Task: estimate the GGA-PBEsol result for a BaSeO3(010) slab (P2_1/m, #11) (11.3 Å film).
Answer: EA 2.69 eV

Task: estimate the GGA-PBE result for a Ti2N2O(110) slab (Cmc2_1, #36) (15.6 Å film) (remark: doubtful: the cells may differ in a second way, such as a distortion that only some of them made, so their differences needn't come from the stated change).
Answer: EA 2.82 eV

Task: estimate the GGA-PBEsol result for a layered hexagonal AlN(0001) slab (6.3 Å film).
Answer: EA 2.15 eV
When AlN (phase not stated) is measured, the electron affinity is 1.9 eV (clean surface, approximate).

Q: What does PBE+D3(BJ) give for a free-standing 2D crystal of MoWS4 (Cm, #8) (2 layers) (remark: doubtful)?
A: The EA is 4.13 eV.

Q: What does GGA-PBE give for a ZnCdSe2(11-20) slab (P3m1, #156) (8.4 Å film)?
A: The EA is 4.12 eV.

Task: estimate the GGA-PBEsol result for a CoCdF4(010) slab (Cmmm, #65) (6.9 Å film).
Answer: EA 5.44 eV

Task: estimate the WC result for a zinc blende GaAs(110) slab (F-43m, #216) (10.1 Å film).
Answer: EA 4.21 eV
Measurements on it find an electron affinity of 4.07 eV (single crystal, (110) face, photoelectric threshold minus gap).

Q: What does PBE+D3(BJ) give for a free-standing 2D crystal of MoWSe4 (C2/m, #12) (1 layer)?
A: The EA is 3.65 eV.

Q: What does GGA-PBEsol give for the (11-20) surface of Zn2SSe (R3m) (5.8 Å film)?
A: The EA is 3.71 eV.

Q: What does GGA-PBEsol give for a scheelite-type VYO4(001) slab (I4_1/a, #88) (11.1 Å film)?
A: The EA is 4.51 eV.

Q: What does LDA give for a sheet of SnPb3S2Se2 (remark: doubtful)?
A: The EA is 3.16 eV.

Q: What does GGA-PBE give for a TiHfO4(001) slab (P2/c, #13) (5.0 Å film)?
A: The EA is 3.16 eV.

Q: What does HSEsol give for a ZnAlInO4(11-20) slab (R3m, #160) (4.9 Å film)?
A: The EA is 4.05 eV.

Q: What does r²SCAN give for a (110) film of InBi (about 10 Å thick)?
A: The EA is 3.99 eV.

Task: estimate the GGA-PBEsol result for an alpha-quartz GeO2(0001) slab (5.7 Å film).
Answer: EA 6.06 eV

Q: What does PBE0@PBE give for the (001) surface of scheelite-type PbWO4 (I41/a) (14.9 Å film)?
A: The EA is 3.17 eV.

Task: estimate the GGA-PBEsol result for a hexagonal Gd2O3(0001) slab (P-3m1, #164) (17.5 Å film).
Answer: EA 2.85 eV
When Gd2O3 (Ia-3) is measured, the electron affinity is 2.5 eV.

Task: estimate the PBE0@PBE result for the (110) surface of zinc-blende InP (F-43m) (12.6 Å film).
Answer: EA 3.67 eV
Experimentally, it has an electron affinity of 4.4 eV ((110) face, derived from the photoelectric threshold).

Q: What does LDA give for a free-standing 2D crystal of GaInS2 (P-3m1, #164) (4 layers)?
A: The EA is 4.83 eV.

Q: What does GGA-PBEsol give for a CdPbTe2(11-20) slab (R-3m, #166) (6.6 Å film)?
A: The EA is 4.55 eV.

Q: What does PW91 give for the (11-20) surface of GeSi5 (P3m1) (7.8 Å film, hydrogen-capped)?
A: The EA is 3.51 eV.

Q: What does LDA give for a free-standing 2D crystal of MoSeTe (P6_3mc, #186) (4 layers) (remark: doubtful: the k-points may have missed a band edge, or a crossing of bands)?
A: The EA is 3.65 eV.

Task: estimate the RPBE result for a free-standing 2D crystal of GeSb2Se4 (R3m, #160) (1 layer) (remark: doubtful).
Answer: EA 5.56 eV

Q: What does r2SCAN+rVV10 give for an AlBN2(11-20) slab (P3m1, #156) (10.0 Å film)?
A: The EA is 2.21 eV.